Calculated properties

When AcFeO3 (space group Pm-3m) is calculated with r2SCAN+U, the maximum local magnetic moment is 3.90 μ_B, the magnetisation μ_0M is 0.00 T and the energy of the lowest non-ferromagnetic order relative to the ferromagnetic state is -310 meV per magnetic atom.
When CsLiMgS2 (space group I-4m2) is calculated with r2SCAN, the net magnetization is 0.0 Bohr magnetons per atom.
We ran HSEsol on In2Bi2Te5 (space group Cm, No. 8) and found that its theoretical band gap E_g is 0.0 eV.
We ran r2SCAN on AlCu4Ti (space group Cmmm, No. 65) and found that its volume per atom is 13 Å^3/atom.
When orthorhombic SiSe2 (space group Ibam, No. 72) is calculated with r2SCAN+rVV10, the rigidity modulus is 7 GPa and the E-modulus is 18 GPa.
We ran HSE06 on layered CoLiO2 and found that its theoretical lowest direct bandgap is 4.32 eV.
We ran r2SCAN on HfZnO3 (space group R-3c, No. 167) and found that its rigidity modulus is 90 GPa and its E-modulus is 234 GPa.
When RuCo3Ca6O12 (space group R32, No. 155) is calculated with r2SCAN+U, the rigidity modulus is 74 GPa and the E-modulus is 190 GPa.
When SrBa2O3 (space group Immm, No. 71) is calculated with r2SCAN, the formation enthalpy is -2.8 eV per atom.
We ran r2SCAN+DMFT at 600 K with J = 1.1 eV and no U on the anions on Sc2IrO6 (space group P42/mnm) (j: 1.1, double counting: following, bands: r2scan, kelvin: 600) and found that its spectral weight on magnetic ions normalised to the total at the poorer edge of the DMFT energy gap, assigned 0 if there is no gap or a broad band sets it is 34 %.
We ran HSE06 on ZnInPS (space group R3m) and found that its theoretical lowest direct bandgap is 1.70 eV.
We ran HSE06 on B20 RuGe (space group P213) and found that its theoretical lowest direct bandgap is 0.70 eV. When it is measured, the band gap is 0.15 eV (B20 cubic, ceramic, electrical resistivity).
When Li2Ni3F8 (space group P4332) is calculated with r2SCAN+U, the theoretical band gap E_g is 5.0 eV.
We ran r2SCAN on Ni3Co3Fe (space group R3, No. 146) and found that its rigidity modulus is 95 GPa and its E-modulus is 248 GPa.
We ran r2SCAN on Sr4NiRe2O12 (space group R-3m) (remark: not an altermagnet) and found that its transport spin polarization for the optimal current direction is 0.00 %, its maximum altermagnetic spin splitting is 0.00 eV and its avg. altermagnetic splitting ΔE_avg is 0.000 eV.
When MgNi3Ge2 (space group P63/mmc) is calculated with r2SCAN, the bulk elastic modulus is 124 GPa.
When InAsSe (space group Pnma, No. 62) is calculated with r2SCAN+rVV10, the net magnetization is 0.0 Bohr magnetons per atom.
When Y2O2Te (space group I4/mmm, No. 139) is calculated with diffusion Monte Carlo on cohesion (with LDA's fixed nodes, against r2SCAN+rVV10), the DMC correction to the cohesive energy is -0.11 eV per atom.
We ran r2SCAN on Mn2LaGeN (space group Cmcm, No. 63) and found that its formation enthalpy is -0.9 eV per atom.
When Sc4SiN3 (space group C2/m) is calculated with HSE06, the net magnetization is 0.0 Bohr magnetons per atom.
When Fe3GaAl2 (space group Pmmm) is calculated with r2SCAN, the rigidity modulus is 83 GPa and the E-modulus is 207 GPa.
When orthorhombic Sr2Ge(011) surface (space group Pnma, No. 62) is calculated with r2SCAN, the surface energy per unit area is 0.6 J/m².
When Ru2Nd5O12 (space group C2/m, No. 12) is calculated with r2SCAN, the formation enthalpy is -2.9 eV per atom.
We ran G0W0@r2SCAN on BaW2O6 (space group C2/m) and found that its G0W0-corrected r2SCAN minimum direct band gap is 3.06 eV and its energy difference between the lowest direct and fundamental quasiparticle gaps (G₀W₀, r²SCAN starting point) is 0.14 eV.
When Ni16Mn6P7 (space group Fm-3m, No. 225) is calculated with PBEsol+DMFT at 600 K with a fixed double counting, paramagnetic, the paramagnetic DMFT band gap is 0.0 eV, the largest unscreened (instantaneous) local moment along one axis within DMFT is 3.78 μ_B and the largest PM-state long-lived site magnetic moment along one axis calculated with DMFT is 3.65 μ_B.
When sigma-AlTa2 (space group P42/mnm, No. 136) is calculated with r2SCAN, the bulk elastic modulus is 185 GPa.
We ran r2SCAN on Cd2Hg (space group I4/mmm, No. 139) and found that its volume per atom is 23 Å^3/atom.
When Ga3IrEu2 (space group P63/mmc, No. 194) is calculated with r2SCAN, the rigidity modulus is 50.1 GPa and the E-modulus is 124 GPa.
We ran r2SCAN+rVV10 on CaKCl3(211) surface (space group Pm-3m, No. 221) (remark: perhaps lowered by a distortion) and found that its surface energy per unit area is 0.4 J/m².
When Y2V2O7 (space group Fd-3m) is calculated with r2SCAN, the volume per atom is 11 Å^3/atom.
We ran r2SCAN on ThCoSi3 (space group I4mm) and found that its volume per atom is 16 Å^3/atom.
When Zr2Y3N4 (space group P-3m1, No. 164) is calculated with derived from r2SCAN and from the RPA on formation and cohesion (on r2SCAN's orbitals), the discrepancy in energy of formation between the random-phase approximation and the exchange-correlation functional is 0.096 eV per atom.